DFT results

r2SCAN meta-GGA gives tetragonal CuN2P (#122) (uniaxial strain ε = -0.8% along [001]) a conduction-band effective mass of 0.40 m_e.
vdW-DF3-opt2 predicts that monoclinic Cu7Hg3 (#12) has a near-Fermi-level density of states (DOS, window half-width ≈ 0.2 eV) of 0.278 states/eV per atom.
SevenNet-l3i5 (machine-learned potential) gives Y6Rh2Al5ZnGe4 (Amm2) a lowest zone-center optical phonon frequency (negative if imaginary) of 88.84 cm^-1.
In the lab, C10HgMn2O10 (P-1) shows a volume of 16.19 Å³/atom (diffraction). rVV10 gives triclinic C10HgMn2O10 (#2) a volume of 15.3 Å³ per atom.
r2SCAN meta-GGA gives tetragonal CoGa8La2 (#123) an E_f of -0.43 eV/atom.
r2SCAN meta-GGA gives hexagonal Al3Co2W3 (#189) (ε_biax = -2.4% in the (11-20) plane) a near-Fermi-level density of states (DOS, window half-width ≈ 0.2 eV) of 0.599 states/eV per atom, a strain-induced change in total energy of 13.36 meV/atom and an avg. in-plane stress (+ = tension) of -5.969 GPa.
WC predicts that NaPbRhH6 (F-43m) (remark: without LO-TO splitting) has a highest Γ-point phonon frequency of 1842 cm^-1.
HSE06 hybrid DFT predicts that Yb2O2S (P-3m1) has a volume of 15.3 Å³ per atom.